| formula | symmetry | case | functional | remark | result | experiment |
|---|---|---|---|---|---|---|
| Co2FeSi | Fm-3m | - | HSE06 hybrid DFT | - | DOS near EF (about ±0.2 eV) 0.115 states/eV per atom; spin polarisation near the Fermi level 100 %; G_Hill 127.5 GPa; aggregate Young's modulus Y (VRH) 320.1 GPa; elastic constant C11 341.9 GPa; elastic constant C12 156.7 GPa | - |
| monoclinic C20H28Br2O4 | No. 14 | at 2 gigapascals | HSEsol | - | computed band-gap energy 4.8 eV | - |
| rhombohedral CuF6Pt | No. 148 | at 4 gigapascals | r2SCAN meta-GGA | doubtful | unit cell dimension c 13.73 Å; average Cu-site bond length (6 nearest neighbors) 1.973 Å | - |
| monoclinic CoCuO7P2 | No. 5 | - | GGA-PBEsol | - | cell parameter a 6.543 Å; b-axis lattice constant 8.183 Å; unit cell dimension c 4.506 Å; ρ_calc 4.221 g cm⁻³; mean distance to the closest neighbouring atom 1.617 Å; β (conventional cell) 104.8 degrees | - |
| Fe7Al | I4/mmm | +3.6% biaxial strain in the (001) plane | MEAM (force field) | - | average volume per atom 12 Å³/atom | - |
| P4SO6 | P21/c | - | RS-DDH | - | computed minimum direct energy gap 6.154 eV | - |
| orthorhombic Cd4S4TeZn | No. 44 | - | PET-OMAD-S (machine-learned potential) | - | B0 57 GPa | - |
| cubic RhTeZn | No. 216 | (110)-plane biaxial strain: -2.4% | r2SCAN meta-GGA | - | ρ_calc 8.684 g cm⁻³; mean distance to the closest neighbouring atom 2.619 Å; shortest bond length from Rh to its first coordination sphere 2.616 Å; longest Rh bond length in the first coordination shell 2.666 Å; out-of-plane strain normal to (110) 3.175 % | - |
| tetragonal GeO4Ti | No. 82 | - | r2SCAN meta-GGA | - | G_Hill 11.31 GPa; aggregate Young's modulus Y (VRH) 24.70 GPa; elastic constant C11 34.91 GPa; elastic constant C12 -16.66 GPa; elastic constant C13 5.72 GPa | - |
| trigonal NiSb4Te7 | No. 164 | - | optPBE-vdW | doubtful: the average over energy may be far from the value at the Fermi level itself, and can even change the other way | DOS near EF (about ±0.4 eV) 0.469 states/eV per atom | - |
| Mg6SnAl | P4/mmm | - | LAK | - | E_form 0.0 eV per atom | - |
| tetragonal Hg2S7Zn5 | No. 119 | (001)-plane biaxial strain: -3% | DD-PBE0 | - | computed band-gap energy 1.7 eV | - |
| orthorhombic Al2O6PbSn | No. 38 | - | r2SCAN meta-GGA | - | median energy of optical transitions 7.310 eV | - |
| C4H14Br2CoN2O6 | P21/c | on the lattice of C4H14Cl2CoN2O6 | r2SCAN meta-GGA | - | minimum optical phonon frequency ω_min at the Γ point (imaginary modes negative) 35.26 cm^-1 | - |
| monoclinic HgCN2 (mercury(II) cyanamide) | No. 14 | (001)-plane biaxial strain: -1% | r2SCAN+rVV10 | - | cell parameter a 5.415 Å; b-axis lattice constant 6.962 Å; unit cell dimension c 6.726 Å; ρ_calc 6.673 g cm⁻³; mean distance to the closest neighbouring atom 1.443 Å; shortest bond length from Hg to its first coordination sphere 2.108 Å | HgCN2 (P21/c): a = 5.552 Å (diffraction by Liu et al., on the paper's own axes) |
| PtCo2CuAl4 | R-3m | on the lattice of NiCo2CuAl4 | LAK | - | DOS near EF (about ±0.2 eV) 0.247 states/eV per atom | - |